First-principles data

With a Pourbaix diagram (r²SCAN+U, with tabulated energies of ions and oxides), we obtain for α-Fe₂O₃ (R3̄c, rhombohedral) (pH: 0, window: pH) an energy above the Pourbaix hull at pH = 0 and E = 1.23 V of 0.15 eV per atom, a dissolved plus gaseous atom fraction on an O- and H-free basis (pH = 0, E = 1.23 V) of 100 %, a Pilling–Bedworth ratio for the O-containing solids formed at pH 0 and 1.23 V of 0.0, a lowest pH at which it is stable in water at 1.23 V of 2.1 and a highest pH at which it is stable in water at 1.23 V of 14.